Simulation summary

Lu₂HgS₄ [Fd3̄m] was studied in HSE, where its calculated VBM–CBM gap equals 1.22 eV.
Within HSE, Ca₃Cd₄ZnO₈ [C2/m] is found to have a calculated VBM–CBM gap of 2.44 eV.
Within HSE, Ca₃SnH₂ [Cmcm] is found to have a calculated VBM–CBM gap of 0.55 eV.
Within HSE, CaScO(BO₃) [Pnma] is found to have a calculated VBM–CBM gap of 6.19 eV.
Within r²SCAN, KPdF₅ [C2/c] is found to have a calculated VBM–CBM gap of 1.07 eV.
Within HSE, BaSrHg2Pb2 [P3m1] is found to have a calculated VBM–CBM gap of 0.00 eV.
C4H12Cl2FeO4 [P21/c] was studied in HSE, where its calculated VBM–CBM gap equals 4.10 eV.
RbTaSBr₄ [C2] was studied in HSE, where its calculated VBM–CBM gap equals 2.93 eV.
Within HSE, RbAuPSe₂S [C2/m] is found to have a calculated VBM–CBM gap of 1.93 eV.
Within HSE, Rb₈HBr₃Cl₄ [R3̄m] is found to have a calculated VBM–CBM gap of 4.25 eV.
Within HSE, LaSe₂ [I4/mmm] is found to have a calculated VBM–CBM gap of 0.00 eV. In the lab, LaSe2 (P21/c) shows a band gap of 1.06 eV (film, optical transmission).
Within r2SCAN+rVV10, C₅H₁₁GdO₈ [P2₁/m] is found to have a calculated VBM–CBM gap of 5.17 eV.